First-principles data

Q: What does r2SCAN give for orthorhombic NiAg3 (Cmmm) (remark: doubtful)?
A: The electronic density of states near the Fermi level (within about 0.2 eV) is 0.539 states/eV per atom and the Fermi velocity averaged over the Fermi surface is 5.008 10⁵ m/s.

Task: estimate the Stillinger-Weber (force field) result for monoclinic Cd3ZnSSe3 (Cm) (under biaxial strain of +1% in the (001) plane).
Answer: ΔE vs. the undeformed cell 1.820 meV per atom and mean in-plane stress σ∥ (positive = tensile) 1.135 GPa

When SrTiO3 (Pm-3m) is measured, the bulk modulus is 172.03 GPa (perovskite, cubic, 298 K, isothermal, from single-crystal elastic constants, ultrasonic pulse).
Task: estimate the r2SCAN result for cubic SrTiO3 (Pm-3m).
Answer: bulk elastic modulus 188 GPa

In the lab, unstrained BaF2 (Fm-3m) shows a band gap of 10.6 eV (probably a direct gap, at 298 K, by two-photon absorption).
Q: What does GLLB-SC give for orthorhombic BaF2 (Pnma) (lattice parameters set to PbF2 values)?
A: The theoretical energy gap is 12.01 eV.

Q: What does PBE give for trigonal NaPSeTe (P3m1) (1.5 GPa) (remark: doubtful: the gap is so narrow that the bands may be crossed or inverted)?
A: The theoretical min. direct gap is 0.191 eV.

When TiCu (amorphous) is measured, the density is 6.25 g/cm³.
Task: estimate the PBE result for B2 TiCu.
Answer: a-axis lattice constant 3.084 Å, crystal density 6.309 g/cc and average nearest-neighbor distance 2.671 Å

Experimentally, AlN (F-43m) has a band gap of 5.34 eV (zinc blende, indirect).
Q: What does GW (G0W0@LDA) give for cubic AlN (F-43m)?
A: The theoretical energy gap is 4.86 eV.

Task: estimate the PET-OMat-S (machine-learned potential) result for orthorhombic Fe2PtNi5 (Pmmm) (under biaxial strain of -2.4% in the (100) plane).
Answer: atomic volume 11.4 Å³/atom

Q: What does PBE give for a sheet of VSeTe (+1% biaxial strain in its plane)?
A: The ionization energy is 5.30 eV.

Q: What does LDA give for tetragonal Hf2VCN2 (I4mm) (remark: not the ground state)?
A: The magnetic moment per atom is 0.00 μ_B/atom.

Task: estimate the PBE0@PBE result for a 2D slab of BiSbSeTe2.
Answer: CBM depth below vacuum 4.07 eV

Q: What does HSE06@PBE give for trigonal MgCdZnSe3 (P3m1)?
A: The theoretical min. direct gap is 1.961 eV.

Q: What does PBEsol give for trigonal TaNbSi2C4 (P3m1) (P3m1-ordered, unlike-pair fraction 20%)?
A: The atomic volume is 12.1 Å³/atom.

Q: What does PET-OMat-S (machine-learned potential) give for tetragonal LaCu2Si2 (I4/mmm)?
A: The E_f is -0.60 eV per atom.

Q: What does PBEsol give for orthorhombic HfSn3O8 (Cmmm) (3 GPa)?
A: The electron band mass is 0.20 m_e.

Task: estimate the PBE result for rhombohedral PdAu (R-3m) (remark: doubtful).
Answer: electronic density of states near the Fermi level (within about 0.4 eV) 0.657 states/eV per atom